DFT results

[DFT-HSE06] YCu2P2 (space group P-3m1): density of states within about 0.2 eV of the Fermi level = 0.394 states/eV per atom
[SevenNet-0 (machine-learned potential)] TiCu2Al (space group P63/mmc): volume = 14.3 Å³ per atom; vs lab value: TiCu2Al (Fm-3m): volume = 13.66 Å³/atom (diffraction)
[DFT-r2SCAN] Ni2Ga2Al (space group P-3m1), +0.5% biaxial strain parallel to (0001): density of states within about 0.2 eV of the Fermi level = 0.248 states/eV per atom, energy relative to the unstrained cell = 0.700 meV/atom, mean in-plane stress, positive in tension = 1.579 GPa
[DFT-r2SCAN] Mg3ZnSi2O8 (space group Cm), under uniaxial strain of +3% in the [001] direction (remark: without LO-TO splitting): highest zone-center phonon = 845 cm⁻¹
[optB86b-vdW] ruthenium diboride (space group Pmmn): volume = 9.0 Å³ per atom; vs lab value: volume = 8.97 Å³/atom (diffraction)
[EV93] NaIn2Cl3 (space group Immm): hole mass (harmonic mean over directions) = 0.680 m_e
[DFT-PBEsol] Cs3RbS2 (space group P-4m2): volume = 41.6 Å³ per atom
[vdW-DF2] NaLiSrSiO4 (space group I-4), -2% biaxial strain parallel to (001): volume = 12.5 Å³ per atom